rhombohedral Ag$_3$Zn$_2$ in R-3m | PET-MAD-S 1.6 (machine-learned potential) (remark: without LO-TO splitting) | highest phonon wavenumber at q = 0 (without LO–TO splitting) 188 cm-1
wurtzite GaSb in P63mc, -1.5% uniaxial strain along [11-20] | DFT (LDA) (remark: without LO-TO splitting) | highest phonon wavenumber at q = 0 (without LO–TO splitting) 233 cm-1; vs expt.: unstrained GaSb (zinc blende, F-43m): highest zone-centre phonon 225.6 cm⁻¹ (Raman scattering)
Al2AsSb in R3m, +1.6% biaxial strain in the (0001) plane, other dimensions held | DFT (PBE) (remark: without LO-TO splitting) | highest phonon wavenumber at q = 0 (without LO–TO splitting) 336 cm-1
rhombohedral zinc silicon nitride in R3m, +1.2% biaxial strain in the (0001) plane | PET-OMat-S+D3(BJ) (machine-learned potential) (remark: without LO-TO splitting) | highest phonon wavenumber at q = 0 (without LO–TO splitting) 1000 cm-1
orthorhombic AlBN$_2$ in Pmma, at 4.5 GPa | rev-vdW-DF2 (remark: without LO-TO splitting) | highest phonon wavenumber at q = 0 (without LO–TO splitting) 1274 cm-1
tetragonal KCdSb in P4/nmm | DFT (LDA) (remark: without LO-TO splitting) | highest phonon wavenumber at q = 0 (without LO–TO splitting) 156 cm-1
HfSiW2O10 in Pmm2 | PET-OMat-S (machine-learned potential) (remark: without LO-TO splitting) | highest phonon wavenumber at q = 0 (without LO–TO splitting) 962 cm-1
cubic Fe$_4$Co$_3$Pd in Im-3m | EAM (force field) (remark: without LO-TO splitting) | highest phonon wavenumber at q = 0 (without LO–TO splitting) 322 cm-1
PdTe2, sheet, -2% biaxial strain in its plane | DFT (r2SCAN) (remark: without LO-TO splitting) | highest phonon wavenumber at q = 0 (without LO–TO splitting) 222 cm-1
tetragonal Ta$_5$Co$_{11}$ in P4mm | EAM (force field) (remark: without LO-TO splitting) | highest phonon wavenumber at q = 0 (without LO–TO splitting) 280 cm-1
zinc-blende AlP in F-43m | DFT (PBEsol) (remark: without LO-TO splitting) | highest phonon wavenumber at q = 0 (without LO–TO splitting) 434 cm-1; vs expt.: zone-centre TO phonon 13.2 THz
AlSb in R-3m | DFT (r2SCAN) (remark: without LO-TO splitting) | highest phonon wavenumber at q = 0 (without LO–TO splitting) 170 cm-1; vs expt.: AlSb (F-43m): highest zone-centre phonon 319 cm⁻¹ (infrared reststrahlen reflectivity)
tetragonal Sr$_2$ZrTiO$_6$ in I4/m | DFT (PBEsol) (remark: without LO-TO splitting) | highest phonon wavenumber at q = 0 (without LO–TO splitting) 807 cm-1
hexagonal Ga$_2$NP in P-6m2 | rVV10 (remark: without LO-TO splitting) | highest phonon wavenumber at q = 0 (without LO–TO splitting) 566 cm-1
rhombohedral InAlO$_3$ in R-3c, on the lattice of YAlO3 | MACE-MPA-0 (machine-learned potential) (remark: without LO-TO splitting) | highest phonon wavenumber at q = 0 (without LO–TO splitting) 649 cm-1
MoSi2-type FeAl2 in I4/mmm | DFT (PBE) (remark: without LO-TO splitting) | highest phonon wavenumber at q = 0 (without LO–TO splitting) 455 cm-1